MACE-MPA-0 (machine-learned potential) gives N substituting for O (next to 2 Ta) in TaNbO5 [Pm] (1 in 20) (remark: doubtful) a ΔE_sub of 4.81 eV.
GGA-PBEsol gives an Al substitutional on Ge (Al_Ge) in GeMnTe4Tl2 [I-42m] (1 in every 4 substituted) (remark: doubtful) a cell spin magnetic moment of 0.038 Bohr magnetons and a maximum site-projected spin moment of 3.917 Bohr magnetons.
PET-MAD-S 1.6 (machine-learned potential) predicts that AuCuHf2Zr2 [C2/m] (remark: without LO-TO splitting) has a highest phonon wavenumber at q = 0 (without LO–TO splitting) of 214 cm^-1.
SevenNet-l3i5+D3(BJ) (machine-learned potential) predicts that In2Al2AsPSb2 [Pm] has a mixing energy relative to InAlAsSb and InAlPSb in the R3m structure of -4.673 meV atom⁻¹.
GGA-PBE gives a Se substitutional on N (Se_N) in zinc-blende GaN (1 in every 16 substituted) a cell length a of 4.635 Å, an average distance from the dopant site to its 4 nearest neighbors of 2.391 Å and a change in cell volume per atom of 5.798 %.
GGA-PBE predicts that the (11-20) surface of w-BN [P63mc] (7.7 Å film) has a conduction band minimum below the vacuum level of 2.66 eV. As measured, BN (cubic, F-43m) has an electron affinity of -0.3 eV.
LDA gives a (110) surface slab of CoFe (approx. thickness 8 Å, Al instead of the outermost Co) a workfunction of 4.55 eV.
HSE06@PBE predicts that ordered Sn0.5Si0.5HfO4 [Imm2] has a calculated VBM–CBM gap of 4.37 eV.
GGA-PBE predicts that LiMgO4V [Cmcm] has a cell length a of 5.686 Å, a b-axis length of 8.660 Å and a c-axis lattice parameter of 6.282 Å. Measurements on it find a = 5.628, b = 8.612, c = 6.238 Å (293 K, diffraction, on the paper's own axes).
r²SCAN predicts that a Ga substitutional on Si (Ga_Si) (site 4 of 5) in Ge6Si5Sn [Pm] (1 in every 10 substituted) has a ΔE_sub of 0.11 eV.
r²SCAN predicts that Hf2Se3Te3Zr [Cm] has a DOS within ~0.2 eV of E_F of 0.121 states/eV per atom.
LDA gives a sheet of MoSTe [P-3m1] (1 layer) (remark: doubtful) a valence band maximum below the vacuum level of 4.63 eV.
GGA-PBEsol predicts that ordered Na0.75Li0.25S(11-20) surface [P-6m2] (8.6 Å thick film) has a mean nearest-neighbour (NN) spacing of 2.410 Å, a z_max − z_min of the slab's atomic positions of 6.857 Å and a minimum nearest-neighbour distance of 2.147 Å.
r²SCAN gives NiPdSi(010) surface [Amm2] (5.6 Å thick film) a calculated VBM–CBM gap of 0.00 eV.
HSE06@PBE predicts that BiNaO2(001) surface [C2/c] (7.2 Å thick film) has a valence band maximum below the vacuum level of 5.10 eV.
GGA-PBE gives an As substitutional on Si (As_Si) (site 2 of 5) in Si5Sn [P3m1] (1 in every 20 substituted) a cell length a of 4.023 Å, a c-axis lattice parameter of 9.813 Å, an average distance from the dopant site to its 4 nearest neighbors of 2.570 Å and a change in cell volume per atom of 0.740 %.